DFT results

Within rVV10, GeCl4 (space group I-42m) is found to have a volume of 28.0 Å³/atom. In the lab, GeCl4 (P21/c) shows a volume of 29.76 Å³/atom (193 K, diffraction).